Calculated properties

| Formula | Space group | System | Functional | Remark | Top optical phonon [cm⁻¹] | experimental value |
|---|---|---|---|---|---|---|
| YSc2InN4 | Pmmm | - | DFT-PBEsol | without LO-TO splitting | 604 | - |
| ordered In0.5Ga0.5S | - | two-dimensional structure | DFT-PBEsol | without LO-TO splitting | 326 | - |
| titania (TiO2) | P42/mnm | on the lattice of GeO2 | DFT-PBEsol | without LO-TO splitting | 914 | unstrained TiO2 (rutile, P42/mnm): highest zone-centre phonon 826 cm⁻¹ (B2g, highest Raman-active mode) |
| PdAu3Sn2 | C2/m | - | PET-MAD-S 1.6 (machine-learned potential) | without LO-TO splitting | 172 | - |
| VW2MoSi8 | Cmmm | - | PET-OMat-S (machine-learned potential) | without LO-TO splitting | 437 | - |
| Sr4Te3Se | Pm-3m | - | MACE-MPA-0 (machine-learned potential) | without LO-TO splitting | 128 | - |
| cubic cesium lead tribromide | Pm-3m | +4.5% shear strain between [110] and [001] | CHGNet 0.3.0+D3(BJ) (machine-learned potential) | without LO-TO splitting | 118 | - |
| WC-type TaC | P-6m2 | - | DFT-PBE | without LO-TO splitting | 494 | - |
| lanthana (La2O3) | P-3m1 | +2.4% biaxial strain in the (10-10) plane, other dimensions held | DFT (LDA) | without LO-TO splitting | 431 | unstrained La2O3 (P-3m1): highest zone-centre phonon 408 cm⁻¹ (single crystal, Raman spectroscopy) |
| CdSnS2 | R3m | - | DFT (LDA) | without LO-TO splitting | 298 | - |
| Co2Ag2AlSb | P3m1 | - | SevenNet-l3i5 (machine-learned potential) | without LO-TO splitting | 329 | - |
| Ni2PdSn | Fm-3m | - | MACE-MPA-0 (machine-learned potential) | without LO-TO splitting | 182 | - |
| InNaO | P4/mmm | - | SevenNet-l3i5 (machine-learned potential) | without LO-TO splitting | 294 | - |
| Na2Cd3Te4 | P-43m | at 1 GPa | DFT-PBEsol | without LO-TO splitting | 237 | - |
| rutile stannic oxide | P42/mnm | - | DFT-PBEsol | without LO-TO splitting | 733 | highest zone-centre phonon 782 cm⁻¹ (rutile, single crystal, B2g) |
| Zn4SO7 | F-43m | - | DFT (LDA) | without LO-TO splitting | 717 | - |
| ZrSnSe4 | I-4 | - | SevenNet-0 (machine-learned potential) | without LO-TO splitting | 234 | - |
| tetragonal lithium indium oxide | - | -1.2% biaxial strain in the (001) plane | DFT-PBEsol | without LO-TO splitting | 578 | - |
| CaCoOS | Pmmm | - | MACE-MPA-0 (machine-learned potential) | doubtful: it relaxed to a cell whose proportions differ from the given one's by over 8%; without LO-TO splitting | 392 | - |
| Pb2OS | P-4m2 | - | rev-vdW-DF2 | without LO-TO splitting | 236 | - |
| Cu2PN2Br | P-6m2 | - | SevenNet-l3i5 (machine-learned potential) | doubtful: it relaxed to a cell whose proportions differ from the given one's by over 8%; without LO-TO splitting | 871 | - |
| SiGe | Ama2 | +2% uniaxial strain along [010], other dimensions held | Tersoff (force field) | without LO-TO splitting | 483 | Si0.5Ge0.5 (diamond-type random alloy, Fd-3m): highest zone-centre phonon 490 cm⁻¹ (film, 300 K, Raman scattering) |
| ordered Cd0.25Zn0.75O | P3m1 | - | DFT-PBE | without LO-TO splitting | 535 | - |
| InGaO3 | R-3 | -2% biaxial strain in the (0001) plane | SevenNet-l3i5+D3(BJ) (machine-learned potential) | without LO-TO splitting | 656 | - |
| ordered In0.5Ga0.5Se | P-6m2 | - | PET-OMAD-S+D3(BJ) (machine-learned potential) | without LO-TO splitting | 293 | - |
| AlVSe4 | I-4 | - | PET-OMAD-S+D3(BJ) (machine-learned potential) | without LO-TO splitting | 388 | - |
| yttrium tantalate (YTaO4) | P-4m2 | - | SevenNet-0 (machine-learned potential) | without LO-TO splitting | 673 | YTaO4 (M fergusonite (monoclinic)): highest zone-centre phonon 825 cm⁻¹ (Raman-active modes only, Raman spectroscopy) |
| hexagonal lithium phosphide | - | +2% biaxial strain in the (0001) plane | PBE+D3 | without LO-TO splitting | 505 | - |
| chalcopyrite CuBS2 | - | +2.4% biaxial strain in the (001) plane, other dimensions held | DFT-PBEsol | without LO-TO splitting | 624 | - |
| SiCO4 | Cmmm | - | rev-vdW-DF2 | without LO-TO splitting | 976 | - |
| SnCaHf2O6 | Amm2 | - | DFT-r2SCAN | without LO-TO splitting | 795 | - |
| ordered Sn0.125Si0.875 | P-43m | +1% biaxial strain in the (001) plane | revPBE | without LO-TO splitting | 461 | - |